Calculated properties

According to r2SCAN+rVV10, Na2SO4·8H2O (P-1) has a calculated band gap of 5.90 eV. At the DFT-HSE06 level, Ra2OCl2 (Ibam) shows a calculated band gap of 4.26 eV. At the r2SCAN+rVV10 level, Cs3Ca2I2Cl5 (I4/mmm) shows a calculated band gap of 4.96 eV. At the DFT-HSE06 level, Ca5N2Se2 (C2/m) shows a calculated band gap of 2.10 eV. At the DFT-r2SCAN level, CuAu3Al (C2/m) shows a calculated band gap of 0.00 eV. According to DFT-HSE06, Li4SiSe4 (Cmcm) has a calculated band gap of 2.94 eV. According to DFT-HSE06, C9H5ClN2OS (P-1) has a calculated band gap of 4.27 eV. At the DFT-HSE06 level, BiNbO4 (P-1) shows a calculated band gap of 3.85 eV. Experiment gives BiNbO4 (P-1) an optical gap of 3.36 eV (at an unstated temperature, by diffuse reflectance, on a polycrystal). According to DFT-r2SCAN, V6FeGe (Pm-3) has a calculated band gap of 0.00 eV. At the DFT-HSE06 level, NpIBrF (R3m) shows a calculated band gap of 3.24 eV. At the DFT-HSE06 level, CsWAsO6 (Ima2) shows a calculated band gap of 3.81 eV. According to r2SCAN+rVV10, CsAu2As (Cmcm) has a calculated band gap of 1.01 eV. At the DFT-r2SCAN level, La8Fe2Co (P-1) shows a calculated band gap of 0.00 eV. According to DFT-HSE06, SrP4 (P21/c) has a calculated band gap of 0.85 eV. At the DFT-HSE06 level, Cs3Li2PuBr9 (P-3m1) shows a calculated band gap of 1.41 eV. According to DFT-HSE06, BaAc2Mn2O7 (I4/mmm) has a calculated band gap of 0.00 eV.